DFT results

PBE predicts that CsCuMn2S3 (space group Fmmm) has a crystallographic density Dx of 3.88 g/cm³, a formation energy with respect to competing phases of -27 meV per atom and a cohesion energy of 3.81 eV atom⁻¹.

PBE gives NaSbF6 (space group Fm-3m) a crystallographic density Dx of 2.79 g/cm³, a formation energy with respect to competing phases of -190 meV per atom and a cohesion energy of 3.84 eV atom⁻¹.

HSE06 gives beta-Si3N4 a theoretical minimum vertical gap between the valence and conduction bands of 6.00 eV. As measured, Si3N4 (cubic spinel, Fd-3m) has a band gap of 4.8 eV (powder, soft X-ray absorption and emission spectroscopy).

r2SCAN gives Rb2HgZnF6 (space group Fm-3m) an ion-clamped dielectric constant (r²SCAN) of 2.58.

PBE0 gives KMg(CO3)(HCO3)·H2O (space group No. 14) a magnetic moment of 0.00 Bohr magnetons per atom.

PBE predicts that Cs3Tl3Bi2 (space group No. 63) has a heat of formation of -0.29 eV atom⁻¹.

r2SCAN gives PbTiMoO6 (space group No. 143) a V/N of 13.9 Å³/atom.

r²SCAN+U gives Li5Mn3F12 (space group No. 1) a maximum local moment m_max of 4.21 Bohr magnetons, a μ_0M_s of 0.22 T and a magnetic energy difference ΔE = E_other − EFM (lowest-energy other order) of -15 meV per magnetic atom.

r2SCAN predicts that BaCuSn3 (space group No. 107) has a V/N of 26.9 Å³/atom.

PBE gives AgCr2Te4 (space group No. 227) a crystallographic density Dx of 6.31 g/cm³, a formation energy with respect to competing phases of -32 meV per atom, a cohesion energy of 3.11 eV atom⁻¹ and a Fermi-level density of states of 0.42 per eV per atom.

r²SCANh predicts that LiCuGa2Se4 (space group No. 82) has a theoretical VBM–CBM gap of 2.08 eV.

r2SCAN predicts that KIrO4 (space group No. 88) has a magnetic moment of 0.00 Bohr magnetons per atom.

r²SCANh predicts that SrCa2PN (space group No. 62) has a V/N of 22.5 Å³/atom.

r²SCAN+U predicts that CsCoO2 (space group No. 43) has a crystallographic density Dx of 5.18 g/cm³ and a formation energy with respect to competing phases of 27 meV per atom.

r²SCAN+rVV10 predicts that Cr(OH)3 (space group No. 1) has a V/N of 7.8 Å³/atom.

an optimally tuned hybrid (PBE-based, with a spin-orbit correction) gives Pb3O4 (space group P42/mbc) a theoretical band gap indirectness (E_dir − Eg) from the optimally tuned hybrid of 0.05 eV.

HSE06 gives MnSiF6 (space group R-3) an Eg (HSE06) of 6.93 eV.

r²SCAN+rVV10 predicts that Rb2PtSe2 (space group No. 36) has a compression modulus of 33 GPa.

r2SCAN gives Cs2PtC2 (space group No. 164) a V/N of 29.2 Å³/atom. Measurements on it find a volume of 28.71 Å³/atom (diffraction).

r²SCAN+rVV10 gives TaCl (space group No. 176) a V/N of 22.9 Å³/atom.

r2SCAN gives K2Pu3O10 (space group No. 139) (remark: the magnetic order is undecided) a maximum local moment m_max of 3.23 Bohr magnetons, a μ_0M_s of 0.31 T, an absolute value of the spin polarization at EF of 100 % and a magnetic energy difference ΔE = E_other − EFM (lowest-energy other order) of 0.0 meV per magnetic atom.

r2SCAN predicts that CdGaAlTe4 (space group No. 82) has a heat of formation of -0.53 eV atom⁻¹.

r2SCAN predicts that ThSiTe (space group No. 139) has a V/N of 26.9 Å³/atom.

r2SCAN gives Ca2NbWO6 (space group No. 14) a heat of formation of -2.81 eV atom⁻¹.

r2SCAN predicts that Nb2I2Br5Cl (space group No. 1) has a heat of formation of -1.00 eV atom⁻¹.

PBE predicts that L21 Ru2MnSb has a crystallographic density Dx of 10.37 g/cm³, a formation energy with respect to competing phases of 16 meV per atom, a cohesion energy of 5.10 eV atom⁻¹ and a Fermi-level density of states of 0.77 per eV per atom.

r2SCAN predicts that Mn2GeRuO6 (space group No. 146) has a magnetic moment of 0.80 Bohr magnetons per atom.

HSE06 gives BaLuCuTeS2 (space group No. 63) a V/N of 26.8 Å³/atom.

r2SCAN gives ZrAuAl (space group No. 187) a magnetic moment of 0.00 Bohr magnetons per atom.

r2SCAN predicts that La4C (space group No. 221) has a magnetic moment of 0.37 Bohr magnetons per atom.

PBE gives LiEuAs (space group No. 62) a V/N of 21.9 Å³/atom.

r2SCAN predicts that Na3Fe2(PO4)3 (space group No. 15) has a V/N of 11.9 Å³/atom. Measurements on it find a volume of 11.75 Å³/atom (diffraction).